## Al7CoMoNb2 (#8)
PET-OMat-S (machine-learned potential) results
volume: 15.4 Å³/atom

## Mn2Te (#63)
rVV10 results
remark: not the ground state; doubtful: a reported test of magnetic order or of stability may not show what is said of it
formation energy: 0.01 eV/atom

## sodium metaniobate (NaNbO3) (#99)
HSE06 results
volume: 12.3 Å³/atom
experimental value: NaNbO3 (Pbcm): volume 11.92 Å³/atom (diffraction)

## SeTeW (#12), C2/m-type order, 65% pairs of dissimilar atoms
PET-OMAD-S+D3(BJ) (machine-learned potential) results
formation energy: -0.30 eV/atom

## CoNi5Si3 (#119)
PBEsol results
formation energy: -0.43 eV/atom

## Br3I (#2), at a pressure of 3 GPa
LDA results
hole mass (harmonic mean over directions): 1.641 m_e

## Hf3S2Se10Sn3 (#8)
LDA results
density of states within about 0.4 eV of the Fermi level: 0.317 states/eV per atom

## BaYAgTe3 (Cmcm)
PBEsol results
volume: 30.9 Å³/atom
experimental value: volume 31.42 Å³/atom (diffraction)

## C4Nb3ScY (#8)
rev-vdW-DF2 results
density of states within about 0.2 eV of the Fermi level: 0.354 states/eV per atom

## Co2HfSn (#221)
PET-OMat-S (machine-learned potential) results
transverse speed of sound in a polycrystal: 2.437 km/s
elastic Debye temperature: 323.8 K

## PdPt2Si4 (R-3m), on the lattice of PdNi2Si4
PBEsol results
density of states within about 0.2 eV of the Fermi level: 0.263 states/eV per atom

## Ag3Au2Y3 (#189)
RPA@r²SCAN results
formation energy: -0.54 eV/atom

## AsAu2Cu (#123)
WC results
remark: doubtful
mean Fermi velocity: 8.919 10⁵ m/s

## CrMgO6PbZn (#146)
HSE06 results
remark: doubtful: it includes the strain energy of another functional's geometry
formation energy: -1.47 eV/atom

## In3As2Sb (Immm)
PBEsol results
formation energy: -0.03 eV/atom

## Co3AlCu3 (Imm2)
LDA results
theoretical band gap: 0.00 eV

## LiPSeTe (#160)
LDA results
theoretical band gap: 0.22 eV

## CN2Nb2V (#164)
LDA results
volume: 10.0 Å³/atom

## SrLaZn2Si2 (P-3m1), +1.5% biaxial strain in the (0001) plane
HSE06 results
theoretical band gap: 0.00 eV

## Z-phase CrNNb, +1.6% isotropic strain within the (100) plane
PBEsol results
theoretical band gap: 0.00 eV

## AuRu4Tb (#216)
SevenNet-0 (machine-learned potential) results
formation energy: 0.06 eV/atom

## Ni4Au3 (I4/mmm), spins ferromagnetic
HSE06 results
density of states within about 0.4 eV of the Fermi level: 0.288 states/eV per atom
spin polarisation near the Fermi level: -32.53 %
largest spin moment on one atom: 0.868 μB

## CaPb2SeTe2 (#71)
PBEsol results
electron effective mass: 0.18 m_e

## Hf2CN4 (P-3m1), +3% biaxial strain in the (0001) plane
HSE06 results
theoretical smallest direct gap: 3.543 eV
hole mass (harmonic mean over directions): 1.005 m_e
mean in-plane stress, positive in tension: 8.603 GPa

## KCO2H (#63), -2% isotropic strain within the (100) plane
HSE06 results
lattice constant a: 5.985 Å
lattice constant b: 6.728 Å
lattice constant c: 6.907 Å
density: 2.009 g/cm³
mean distance to the nearest neighbour: 1.511 Å
shortest distance from K to its first shell of neighbours: 2.828 Å

## VCd3 (Pm-3m)
BEEF-vdW results
remark: not the ground state
magnetic moment: 0.76 μB/atom

## AcNaPb2S4 (#69)
r²SCANh results
theoretical band gap: 1.62 eV

## Cu2GePY (#107)
OFR2 results
remark: doubtful: it includes the strain energy of another functional's geometry
formation energy: -0.59 eV/atom

## GeNi9Pt2 (#139), I4/mmm-type order, 56% pairs of dissimilar atoms
SevenNet-l3i5 (machine-learned potential) results
energy relative to the P4/mmm order: 20.85 meV/atom

## Sn6S2PoTe3 (C2/m)
PBEsol results
formation energy: -0.29 eV/atom

## PtS8Se2Sn4 (#156)
r²SCAN results
remark: doubtful: it includes the strain energy of another functional's geometry
formation energy: -0.49 eV/atom

## tungstia (WO3) (#221), applied [110]–[001] shear of +3%
PET-OMat-S (machine-learned potential) results
energy relative to the unstrained cell: 3.139 meV/atom
shear stress: 2.054 GPa